DFT results

GGA-PBE gives the (11-20) surface of MgSiN2 (space group P3m1) (7.8 Å film) an electron affinity of 3.12 eV.
GGA-PBEsol predicts that the ordered In₀.₈Ga₀.₂As₀.₄Sb₀.₆ (11-20) surface (space group R3m) (8.9 Å film) has an electron affinity of 3.91 eV.
PBE+D4 predicts that the ordered CdS₀.₆Te₀.₄ (100) surface (space group I-4m2) (6.6 Å film) has an electron affinity of 4.02 eV.
WC gives the (010) surface of orthorhombic ZnSb (space group Pbca) (11.5 Å film) an electron affinity of 4.00 eV.
revTPSS gives the TiSnS₄ (110) surface (space group Imma) (10.0 Å film) an electron affinity of 5.28 eV.
r²SCAN gives the orthorhombic CaCl₂ (001) surface (space group Pnnm) (6.2 Å film) an electron affinity of 1.37 eV.
MS2 gives an atomically thin sheet of ordered GaTe₀.₃₇₅Se₀.₁₂₅S₀.₅ (remark: doubtful) an electron affinity of 3.97 eV.
GGA-PBEsol gives an atomically thin sheet of MoSSe (under +1% of biaxial strain in its plane) (remark: doubtful) an electron affinity of 3.76 eV.
vdW-DF gives the rock salt SrTe (110) surface (space group Fm-3m) (7.0 Å film) an electron affinity of 2.41 eV. In the lab, SrTe (Fm-3m) shows an electron affinity of 2.4 eV (temperature dependence of conductivity and thermionic emission).
vdW-DF gives the GaAlSe₃ (010) surface (space group Cm) (5.7 Å film) an electron affinity of 4.29 eV.
GGA-PBEsol gives a (001)-oriented slab of BaLa₂HfO₆ (about 9 Å thick (on the ordered crystal's own axes), with Y for the outermost La) an electron affinity of 1.50 eV.
DFT-LDA predicts that an atomically thin sheet of PtS₂ (space group P-3m1) (3 layers) has an electron affinity of 4.83 eV.